According to HSE06, AuCuGa2O4 (space group P-6m2) (at 8 GPa) has a calculated E_gap of 1.55 eV.
At the DD-r²SCANH level, Al3PAs2 (space group P3m1) shows a calculated E_gap of 2.25 eV.
At the HSE06 level, HfTaSi (space group Ima2) (on the lattice of HfZrSi) shows a calculated E_gap of 0.00 eV.
At the HSE03 level, BaSr2SiO5 (space group Fmmm) shows a calculated E_gap of 4.66 eV.
At the HSE06+D3(BJ) level, SnGe2As3 (space group Cm) shows a calculated E_gap of 0.74 eV.
At the HISS+SOC level, LaInSiSn (space group Pmmm) (on the lattice of LaInGaSn) shows a calculated E_gap of 0.00 eV.
At the HSE06 level, CaSe2 (space group C2/c) shows a calculated E_gap of 1.30 eV.
According to HSE06, Zn2SiO4-III (space group Pnma) (-1% biaxial strain in the (010) plane) has a calculated E_gap of 4.71 eV. Experimentally, unstrained Zn2SiO4 (willemite, R-3) has a band gap of 5.4 eV.
According to PBEsol, ScGaN2 (space group P-3m1) (on the lattice of ScAlN2) has a calculated E_gap of 0.35 eV.
According to optB86b-vdW, MnNi5 (space group Cmmm) (+3.38% shear strain between [100] and [010]) has a calculated E_gap of 0.00 eV.
At the HSE06 level, β-Sn (+1.6% biaxial strain in the (100) plane, other dimensions held) shows a calculated E_gap of 0.00 eV. In the lab, unstrained Sn (I41/amd) shows a band gap of 0 eV (a metal, no gap).
At the HSE06 level, chalcopyrite BeSiN2 (space group I-42d) (+0.75% biaxial strain in the (100) plane) shows a calculated E_gap of 4.89 eV.
At the HSE06 level, Zr2Ag3 (space group P4/nmm) shows a calculated E_gap of 0.00 eV.
According to HSE06, CsGaS2 (space group C2) has a calculated E_gap of 4.14 eV.
According to PBEsol, ZnPtH6 (space group R-3) has a calculated E_gap of 0.24 eV.
At the r²SCAN+rVV10 level, HfTi2Se6 (space group P-31m) shows a calculated E_gap of 0.00 eV.
At the r²SCAN+rVV10 level, Sn3STe2 (space group Cm) shows a calculated E_gap of 0.16 eV.
At the HSE06 level, V2O5 (space group Cc) shows a calculated E_gap of 2.81 eV. When V2O5 (phase not stated) is measured, the optical gap is 2.2 eV (undoped).
At the DD-RSH-CAM level, NaBaIrH6 (space group F-43m) shows a calculated E_gap of 6.11 eV.
According to M05-2X, Li2SiF6 (space group P-31m) (on the lattice of Li2TiF6) has a calculated E_gap of 14.53 eV.
At the PBEsol level, Cd2HgMg2S5 (space group R3m) shows a calculated E_gap of 0.91 eV.
At the HSE12 level, SrCu3Ga (space group I4mm) shows a calculated E_gap of 0.00 eV.
At the DD-PBE0 level, BeZnTe2 (space group Cm) shows a calculated E_gap of 2.74 eV.
At the AM05 level, Cs2RbWF6 (space group Fm-3m) shows a calculated E_gap of 0.00 eV.
According to HSE06, W2Ru5Ag (space group Amm2) has a calculated E_gap of 0.00 eV.
At the OFR2 level, ordered NiGe0.5Si0.5 (space group Pmc21) shows a calculated E_gap of 0.00 eV.
According to HSE06, ordered PbSe0.5Te0.5 (space group Pmm2) (+1.6% uniaxial strain along [010]) has a calculated E_gap of 0.83 eV. As measured, unstrained PbSe0.5Te0.5 (alloy, Fm-3m) has a band gap of 0.3 eV (300 K, optical gap).
According to HSE06, PbSiC (space group Cm) has a calculated E_gap of 0.00 eV.
At the LDA level, 2H-MoTe2 (+2% uniaxial strain along [11-20], other dimensions held) shows a calculated E_gap of 0.71 eV. When unstrained MoTe2 (2H, P63/mmc) is measured, the band gap is 1.0 eV (bulk, indirect).
At the r2SCAN level, LiCu2VSe2S2 (space group P2) shows a calculated E_gap of 1.00 eV.
According to PBEsol, YNaSSe (space group Cmm2) (on the lattice of YAgSSe) has a calculated E_gap of 1.83 eV.
According to rev-vdW-DF2, CrRh4 (space group I4/m) (-1% uniaxial strain along [100]) has a calculated E_gap of 0.00 eV.